DFT results

r2SCAN meta-GGA predicts that strontium aluminum tungsten oxide (Sr4Al6WO16) in No. 82 (remark: without LO-TO splitting) has a highest optical phonon frequency at Γ of 980 cm^-1.
r2SCAN meta-GGA predicts that MgSn(BO3)2 in R-3 (remark: without LO-TO splitting) has a highest optical phonon frequency at Γ of 1247 cm^-1.
r2SCAN meta-GGA gives lithium beryllium gallium sulfide (LiBe3GaS5) in No. 1 (remark: without LO-TO splitting) a highest optical phonon frequency at Γ of 592 cm^-1.
r2SCAN meta-GGA gives Mg2TiO4 in P4122 (remark: without LO-TO splitting) a highest optical phonon frequency at Γ of 729 cm^-1. In experiments on Mg2TiO4 (alloy, Fd-3m), the highest zone-centre phonon is 728 cm⁻¹ (Raman spectroscopy).
r2SCAN meta-GGA predicts that LaBiO2Se in I4mm (remark: without LO-TO splitting) has a highest optical phonon frequency at Γ of 434 cm^-1.
r2SCAN meta-GGA predicts that scheelite-type VErO4 (remark: without LO-TO splitting) has a highest optical phonon frequency at Γ of 849 cm^-1. In experiments on VErO4 (I41/amd), the highest zone-centre phonon is 890 cm⁻¹ (Raman).
r2SCAN+rVV10 predicts that double perovskite ScNaCs2Cl6 (remark: without LO-TO splitting) has a highest optical phonon frequency at Γ of 304 cm^-1. Experimentally, it has a highest zone-centre phonon of 294 cm⁻¹ (Raman spectroscopy).
HSE06 hybrid DFT gives PbCl2-type CaF2 (remark: without LO-TO splitting) a highest optical phonon frequency at Γ of 420 cm^-1. Experiment gives CaF2 (fluorite, Fm-3m) a highest zone-centre phonon of 323 cm⁻¹ (single crystal, 300 K, Raman spectroscopy).